DFT (PBEsol) predicts that Sc3GaO (No. 63) has an average volume per atom of 16.2 Å^3/atom.

MACE-MPA-0 (machine-learned potential) predicts that yavapaiite-type BaHfP2O8 has an average volume per atom of 15.5 Å^3/atom.

EAM (force field) gives WNi6Cu5 (No. 65) (remark: doubtful: it relaxed to a cell whose proportions differ from the given one's by over 8%) an average volume per atom of 11.5 Å^3/atom.

r2SCAN meta-GGA gives WCoNi2Si5 (No. 156) an average volume per atom of 13.3 Å^3/atom.

DFT (PBEsol) predicts that Ga3Al2As4Sb (No. 5) has an average volume per atom of 23.9 Å^3/atom.

MS2 gives beta-Sn (No. 141) an average volume per atom of 26.6 Å^3/atom. When it is measured, the volume is 27.06 Å³/atom (298 K, diffraction).

HISS gives Li3Hg2In3SeS7 (No. 1) an average volume per atom of 23.6 Å^3/atom.

r2SCAN+SOC gives In4GaN5 (No. 44) an average volume per atom of 14.7 Å^3/atom.